First-principles data

crystal & symmetry & system & functional & atomic volume [Å3/atom] & lab value \\
\hline
SnTe (tin(II) telluride) & I4/mmm & - & PET-MAD-S 1.6 (machine-learned potential) & 33.6 & SnTe (Fm-3m): volume 31.55 Å³/atom (diffraction) \\
ZrFe$_2$PbO$_6$ & R32 & - & r2SCAN & 11.7 & - \\
AlGa$_2$Sb$_2$P & Imm2 & - & PBEsol & 25.6 & - \\
AlBNSb & P3m1 & external pressure of 2 GPa & r2SCAN+rVV10 & 14.5 & - \\
NbCu2CoAl2 & Pmma & -1% uniaxial strain along [010] & HSE06 & 13.1 & - \\
Cu$_2$BaO$_2$ & I4$_1$/amd & -1% strain applied along the [100] axis & PBEsol & 16.0 & unstrained Cu2BaO2 (I41/amd): volume 16.48 Å³/atom (diffraction) \\
GaNiHf & P$\bar{6}$2m & +3% (0001) biaxial strain & PBEsol & 15.4 & - \\
Bi$_2$SrS$_4$ & R3m & - & r2SCAN+D3(BJ) & 26.0 & - \\
2H-cadmium iodide & - & - & r2SCAN+rVV10 & 36.0 & CdI2 (P3m1): volume 35.47 Å³/atom (diffraction) \\
scheelite calcium tungstate & - & +1% (100) biaxial strain & r2SCAN & 13.2 & unstrained CaWO4 (I41/a): volume 13.03 Å³/atom (diffraction) \\
UO$_3$ (uranium(VI) oxide) & P6/mmm & - & SCAN+rVV10 & 13.3 & UO3 (Pm-3m): volume 18.06 Å³/atom (diffraction) \\
ZnMgPI & Pmm2 & - & PBEsol & 27.3 & - \\
MgRh6Pt & C2/m & at 2.5 GPa & PBEsol & 13.8 & - \\
Sc4PTe4 & I4/m & - & r2SCAN & 26.7 & - \\
InSe (indium monoselenide) & I4/mmm & -3% (110) biaxial strain & r2SCAN & 24.0 & - \\
NbP$_2$ (niobium diphosphide) & C2/m & -1% (010) biaxial strain & HISS & 15.3 & - \\